Q: What does r2SCAN give for Al2AsSb (I-42d)?
A: The volume is 26.0 A^3/atom.

Q: What does r2SCAN give for PbGe3Si (Imm2) (+3% uniaxial strain along [010])?
A: The volume is 25.8 A^3/atom.

Task: estimate the SCAN result for A15 Zr3Hg.
Answer: volume 21.4 A^3/atom
As measured, it has a volume of 21.48 Å³/atom (diffraction).

Q: What does r2SCAN give for CaCuF6 (R-3) (-0.8% biaxial strain in the (0001) plane)?
A: The volume is 12.8 A^3/atom.

Q: What does PBEsol give for BaSrMg4In2Ga2 (Amm2)?
A: The volume is 26.2 A^3/atom.

Task: estimate the PET-OMAD-S (machine-learned potential) result for YAu4 (I4/mmm).
Answer: volume 19.6 A^3/atom

Q: What does HSE12 give for W2AlRh (Pmm2)?
A: The volume is 14.9 A^3/atom.

Task: estimate the MACE-MPA-0 (machine-learned potential) result for MoAu4 (R-3m).
Answer: volume 17.4 A^3/atom

Q: What does PET-OMat-S (machine-learned potential) give for V2Mn3Al (Cmmm) (+1.6% uniaxial strain along [100])?
A: The volume is 12.4 A^3/atom.

Q: What does LDA give for stannite Cu2HgSnS4?
A: The volume is 20.3 A^3/atom.

Task: estimate the PBEsol result for SrPbCdO2Br2 (Cm).
Answer: volume 22.5 A^3/atom

Q: What does PET-OMat-S (machine-learned potential) give for CdAs2 (I4122)?
A: The volume is 26.6 A^3/atom.

Task: estimate the LDA result for InPO4 (I41/amd).
Answer: volume 10.7 A^3/atom
In the lab, InPO4 (Cmcm) shows a volume of 11.75 Å³/atom (diffraction).

Task: estimate the PET-OMat-S (machine-learned potential) result for NiCuPb2 (P-3m1).
Answer: volume 20.1 A^3/atom

Q: What does PBEsol+U give for rocksaline MgMoN2?
A: The volume is 9.6 A^3/atom.
In experiments on it, the volume is 9.68 Å³/atom (298 K, diffraction).

Task: estimate the vdW-DF3-opt1 result for Be2Mg2SeTe3 (P-4m2).
Answer: volume 25.6 A^3/atom

Task: estimate the HISS result for Pd2In3 (P-3m1) (-1% uniaxial strain along [11-20]).
Answer: volume 19.7 A^3/atom

Q: What does r2SCAN give for Sr2NF (R-3m)?
A: The volume is 18.9 A^3/atom.

Q: What does vdW-DF2 give for BaSrAsI (R3m)?
A: The volume is 41.7 A^3/atom.

Task: estimate the WC result for CdZn3S3Se (Pmm2).
Answer: volume 21.2 A^3/atom

Task: estimate the r2SCAN+SOC result for La2Ru2GeSi (P4mm).
Answer: volume 21.9 A^3/atom

Task: estimate the SevenNet-0 (machine-learned potential) result for ZrPd2P2 (P-3m1).
Answer: volume 16.9 A^3/atom

Q: What does PET-OMAD-S (machine-learned potential) give for ZnLa2N2 (I4/mmm)?
A: The volume is 17.7 A^3/atom.

Task: estimate the r2SCAN+rVV10 result for MnCo4Ga3 (R-3m).
Answer: volume 11.5 A^3/atom

Q: What does PBEsol give for Na2RhO2F (P-3m1)?
A: The volume is 11.1 A^3/atom.

Task: estimate the EAM (force field) result for Pt5Au (P-62m).
Answer: volume 15.5 A^3/atom

Task: estimate the r2SCAN result for Ca2PdAu (Fm-3m).
Answer: volume 22.5 A^3/atom

Q: What does r2SCAN give for LaSc2In (P4/mmm)?
A: The volume is 26.4 A^3/atom.

Q: What does PBEsol give for Nb4Rh4Sn3Sb (P-43m)?
A: The volume is 19.2 A^3/atom.

Q: What does PBEsol give for ZrVNiSi3 (Amm2)?
A: The volume is 14.2 A^3/atom.

Task: estimate the r2SCAN result for ZrTa5Pd2Zn4 (I4/mmm).
Answer: volume 16.5 A^3/atom

Task: estimate the r2SCAN result for CaZr2Ir2 (I4/mmm) (+3% biaxial strain in the (001) plane).
Answer: volume 23.0 A^3/atom